Simulation summary

| Crystal | Symmetry | System | Method | Result | experiment |
|---|---|---|---|---|---|
| sodium yttrium tetrafluoride | R-3m, No. 166 | - | PET-MAD-S 1.6 (machine-learned potential) | G_VRH 36.83 GPa; polycrystalline Young's modulus (Hill) 91.10 GPa; C11 142.5 GPa; C12 46.40 GPa; C13 25.78 GPa; C33 72.98 GPa | - |
| Pb3Si3N8 | R-3m, No. 166 | - | PET-MAD-S 1.6 (machine-learned potential) | G_VRH 114.2 GPa; polycrystalline Young's modulus (Hill) 286.3 GPa; C11 357.1 GPa; C12 117.1 GPa; C13 96.59 GPa; C33 409.2 GPa | - |
| YSc2Al2N5 | R-3m, No. 166 | - | MACE-MPA-0 (machine-learned potential) | G_VRH 123.1 GPa; polycrystalline Young's modulus (Hill) 307.4 GPa; C11 380.7 GPa; C12 133.6 GPa; C13 88.95 GPa; C33 446.4 GPa | - |
| Bi2RuTiO6 | R-3, No. 148 | - | MACE-MPA-0 (machine-learned potential) | G_VRH 45.37 GPa; polycrystalline Young's modulus (Hill) 120.2 GPa; Hill-averaged Poisson ratio 0.325; longitudinal wave velocity of the polycrystalline aggregate 4.490 km s⁻¹; transverse wave speed c_T in a polycrystalline solid 2.286 km s⁻¹; θ_D^el 327.1 K | - |
| B4Ge | R-3m, No. 166 | - | PET-OMat-S (machine-learned potential) | G_VRH 106.4 GPa; polycrystalline Young's modulus (Hill) 252.5 GPa; C11 310.6 GPa; C12 100.4 GPa; C13 22.17 GPa; C33 306.4 GPa | - |
| ScAlN2 | P3m1, No. 156 | 5 GPa | PET-OMat-S (machine-learned potential) | G_VRH 61.82 GPa; polycrystalline Young's modulus (Hill) 165.5 GPa; C11 269.8 GPa; C12 133.0 GPa; C13 138.4 GPa; C33 197.9 GPa | - |
| MgZnSe2 | Pmn2_1, No. 31 | - | SevenNet-0+D3(BJ) (machine-learned potential) | G_VRH 18.56 GPa; polycrystalline Young's modulus (Hill) 50.02 GPa | - |
| LaGdB8C4 | I4/mmm, No. 139 | - | PET-OMat-S (machine-learned potential) | G_VRH 81.12 GPa; polycrystalline Young's modulus (Hill) 215.7 GPa; C11 278.6 GPa; C12 227.9 GPa; C13 79.86 GPa; C33 578.6 GPa | - |
| CoIrPt2CuAl5 | Pm, No. 6 | - | SevenNet-0 (machine-learned potential) | G_VRH 15.96 GPa; polycrystalline Young's modulus (Hill) 46.25 GPa; Hill-averaged Poisson ratio 0.449; longitudinal wave velocity of the polycrystalline aggregate 4.123 km s⁻¹; transverse wave speed c_T in a polycrystalline solid 1.252 km s⁻¹; θ_D^el 177.5 K | - |
| NaCl-type potassium iodide | - | - | PET-OMAD-S+D3(BJ) (machine-learned potential) | G_VRH 6.40 GPa; polycrystalline Young's modulus (Hill) 16.89 GPa; C11 39.55 GPa; C12 3.63 GPa; C44 2.65 GPa; Hill-averaged Poisson ratio 0.320 | shear modulus = 6.21 GPa, Young's modulus = 15.34 GPa (NaCl structure, polycrystal, 298 K, Voigt-Reuss-Hill average of single-crystal constants, from single-crystal elastic constants), C11 = 27 GPa (single crystal, 298 K), C12 = 4.36 GPa (NaCl type, single crystal, 298 K, adiabatic), C44 = 3.7 GPa (cubic, single crystal, 298 K), Poisson's ratio = 0.283 (rock salt, single crystal, 300 K, Hill average of single-crystal constants, ultrasonic pulse) |
| aluminum orthotantalate | I4_1/amd, No. 141 | - | MACE-MPA-0 (machine-learned potential) | G_VRH 71.01 GPa; polycrystalline Young's modulus (Hill) 193.6 GPa; C11 463.5 GPa; C12 115.9 GPa; C13 144.8 GPa; C33 390.2 GPa | - |
| In3YAl2N6 | Cm, No. 8 | - | PET-OMAD-S (machine-learned potential) | G_VRH 56.47 GPa; polycrystalline Young's modulus (Hill) 149.4 GPa; Hill-averaged Poisson ratio 0.323; longitudinal wave velocity of the polycrystalline aggregate 6.200 km s⁻¹; transverse wave speed c_T in a polycrystalline solid 3.169 km s⁻¹; θ_D^el 437.9 K | - |
| CGeSi4 | Imm2 | - | PET-MAD-S 1.6 (machine-learned potential) | G_VRH 66.75 GPa; polycrystalline Young's modulus (Hill) 166.8 GPa; Hill-averaged Poisson ratio 0.249; Vickers hardness predicted by an empirical model 10.08 GPa; longitudinal wave velocity of the polycrystalline aggregate 7.822 km s⁻¹; transverse wave speed c_T in a polycrystalline solid 4.520 km s⁻¹ | - |
| ScLiSTe | Pmm2 | - | PET-OMAD-S (machine-learned potential) | G_VRH 32.96 GPa; polycrystalline Young's modulus (Hill) 81.96 GPa; Hill-averaged Poisson ratio 0.243; longitudinal wave velocity of the polycrystalline aggregate 4.899 km s⁻¹; transverse wave speed c_T in a polycrystalline solid 2.854 km s⁻¹; θ_D^el 337.9 K | - |
| AuNiSn2 | P3m1 | - | PET-OMat-S (machine-learned potential) | G_VRH 29.72 GPa; polycrystalline Young's modulus (Hill) 80.25 GPa; C11 114.5 GPa; C12 73.39 GPa; C13 70.88 GPa; C33 148.4 GPa | - |
| magnesium monoxide | - | - | DFT (PBE) | G_VRH 120.0 GPa; polycrystalline Young's modulus (Hill) 285.1 GPa; C11 275.1 GPa; C12 91.09 GPa; C44 143.3 GPa | shear modulus = 130.2 GPa (experimental value quoted from Sinogeikin and Bass), Young's modulus = 320 GPa (cubic), C11 = 289.2 GPa (single crystal, 298 K), C12 = 95.36 GPa (single crystal, 298 K), C44 = 156.13 GPa (single crystal, 298 K) |
| antifluorite Li2S | Fm-3m | - | DFT (LDA) | G_VRH 34.44 GPa; polycrystalline Young's modulus (Hill) 81.87 GPa; C11 91.15 GPa; C12 20.14 GPa; C44 33.75 GPa | - |
| Zr6Au2Cu | C2/m, No. 12 | - | SevenNet-0 (machine-learned potential) | G_VRH 19.30 GPa; polycrystalline Young's modulus (Hill) 54.73 GPa | - |
| Hf3Ag3Sn2 | P4mm, No. 99 | - | PET-OMat-S (machine-learned potential) | G_VRH 36.51 GPa; polycrystalline Young's modulus (Hill) 97.10 GPa; C11 137.8 GPa; C12 67.97 GPa; C13 80.55 GPa; C33 121.8 GPa | - |
| MnNiS2 | R-3m | - | MACE-MPA-0 (machine-learned potential) | G_VRH 38.97 GPa; polycrystalline Young's modulus (Hill) 100.7 GPa; C11 124.2 GPa; C12 45.02 GPa; C13 62.21 GPa; C33 144.4 GPa | - |
| CdHg3Te4 | P-43m | - | DFT (PBEsol) | G_VRH 13.99 GPa; polycrystalline Young's modulus (Hill) 37.79 GPa; C11 52.88 GPa; C12 36.75 GPa; C44 20.24 GPa; Hill-averaged Poisson ratio 0.350 | - |
| tetragonal tungstia | P4/nmm, No. 129 | - | DFT (PBE) | G_VRH 91.84 GPa; polycrystalline Young's modulus (Hill) 229.5 GPa; C11 339.6 GPa; C12 189.1 GPa; C13 82.85 GPa | - |
| FeCo2Ni | P2/m, No. 10 | - | EAM (force field) | G_VRH 58.67 GPa; polycrystalline Young's modulus (Hill) 157.3 GPa; Hill-averaged Poisson ratio 0.340; longitudinal wave velocity of the polycrystalline aggregate 5.294 km s⁻¹; transverse wave speed c_T in a polycrystalline solid 2.604 km s⁻¹; θ_D^el 389.7 K | - |
| MgHgSe2 | P3m1, No. 156 | - | r2SCAN+D4 | G_VRH 14.73 GPa; polycrystalline Young's modulus (Hill) 40.32 GPa; C11 72.56 GPa; C12 44.61 GPa; C13 35.91 GPa | - |